Calculated properties

We ran LDA on a hexagonal MoSi<sub>2</sub>(11-20) slab (6.1 Å thin film) and found that its WF is 4.7 eV. Experimentally, MoSi2 (I4/mmm) has a work function of 4.73 eV. We ran LDA on a ZrTiN<sub>2</sub>(11-20) slab (P-6m2) (7.7 Å thin film) and found that its WF is 3.8 eV. We ran GGA-PBE on a freestanding sheet of Pd<sub>5</sub>AlI<sub>2</sub> (I4/mmm) (2 layers thick) and found that its WF is 4.4 eV. When a (11-20) film of Ta2CS (about 8 Å thick (on the ordered crystal's own axes), with B for the outermost C) is calculated with GGA-PBEsol, the WF is 4.3 eV. When the (100) surface of ZrPtSi2 (Pmn21) (8.1 Å film) is calculated with GGA-PBE, the WF is 4.3 eV. We ran GGA-PBEsol on a LaAu(010) slab (Cmcm) (5.7 Å thin film) and found that its WF is 2.7 eV. When a freestanding sheet of ZrSnSe<sub>4</sub> (P2/m) (1 ML) is calculated with r²SCAN, the WF is 6.1 eV. We ran LDA on a VCoSi(110) slab (F-43m) (9.5 Å thin film) and found that its WF is 4.7 eV. When the (11-20) surface of hcp Al (P63/mmc) (15.8 Å film) is calculated with GGA-PBEsol, the WF is 4.2 eV. When Al (Fm-3m) is measured, the work function is 4.1 eV (gate electrode metal). When a neutral Zr vacancy defect in a sheet of ZrS<sub>2</sub> (-0.75% in-plane biaxial strain, 36-atom supercell) is calculated with GGA-PBEsol (remark: doubtful), the WF is 6.6 eV. We ran vdW-DF-C09 on the (100) surface of gamma''-NbNi3 (I4/mmm) (3.6 Å film) and found that its WF is 4.3 eV. When an AgNiIn(100) slab (I4mm) (9.4 Å thin film) is calculated with LDA, the WF is 4.4 eV. We ran GGA-PBEsol on a (111) film of Pt (about 12 Å thick, with Cu for the outermost Pt) and found that its WF is 4.8 eV. When the (010) surface of MnP-type NiSi (Pnma) (5.1 Å film) is calculated with GGA-PBE, the WF is 4.6 eV. Experimentally, NiSi (Pnma) has a work function of 4.84 eV (approximate value). We ran WC on a β-NiMn(110) slab (4.1 Å thin film) and found that its WF is 4.4 eV. We ran GGA-PBEsol on a RhPtAl<sub>2</sub>(110) slab (P4/mmm) (6.6 Å thin film) and found that its WF is 4.9 eV. When a NbP(110) slab (I4<sub>1</sub>md) (4.7 Å thin film) is calculated with GGA-PBEsol, the WF is 4.7 eV. We ran GGA-PBE on a freestanding sheet of BiTaSe<sub>4</sub> and found that its WF is 5.4 eV. When a fluorite-type NiSi<sub>2</sub>(111) slab (15.7 Å thin film) is calculated with GGA-PBE, the WF is 4.6 eV. In experiments on NiSi2 (Fm-3m), the work function is 5.03 eV. When a (0001) film of Co (about 8 Å thick, with Cu for the outermost Co) is calculated with r²SCAN, the WF is 5.0 eV. When a ScV<sub>4</sub>N<sub>5</sub>(101) slab (P4/mmm) (8.5 Å thin film) is calculated with GGA-PBE (remark: doubtful: the cells may differ in a second way, such as a distortion that only some of them made, so their differences needn't come from the stated change), the WF is 3.0 eV. When a Pt2Mo-type VNi<sub>2</sub>(010) slab (Immm) (3.5 Å thin film) is calculated with PW91, the WF is 4.3 eV. When the (010) surface of TaWMo (Cmmm) (13.5 Å film) is calculated with GGA-PBE, the WF is 4.6 eV. When a freestanding sheet of SbNbSe<sub>4</sub> (in-plane strain ε<sub>xx</sub> = ε<sub>yy</sub> = +3%) is calculated with GGA-PBE, the WF is 5.4 eV. When an Ir<sub>2</sub>Pd(100) slab (I4/mmm) (4.1 Å thin film) is calculated with GGA-PBE, the WF is 4.9 eV. When an AlTaCSi(11-20) slab (R3m) (9.1 Å thin film) is calculated with GGA-PBEsol, the WF is 4.1 eV. When a HfNbN<sub>2</sub>(010) slab (C2/m) (7.7 Å thin film) is calculated with PW91, the WF is 3.5 eV. We ran RPBE on a W<sub>2</sub>MoSiGe<sub>5</sub>(001) slab (C2) (6.7 Å thin film) and found that its WF is 4.3 eV. We ran GGA-PBE on the (001) surface of Fe (Fm-3m) (8.5 Å film) (remark: doubtful) and found that its WF is 4.9 eV. Experimentally, Fe (Im-3m) has a work function of 4.67 eV ((001) face). When a TaGe<sub>2</sub>Sb(11-20) slab (R3m) (7.3 Å thin film) is calculated with GGA-PBEsol, the WF is 4.7 eV. When the (010) surface of MgCdZn2O4 (Amm2) (11.8 Å film) is calculated with GGA-PBE, the WF is 5.4 eV. We ran GGA-PBE on the (110) surface of Li2AgAl (F-43m) (11.0 Å film) and found that its WF is 3.8 eV.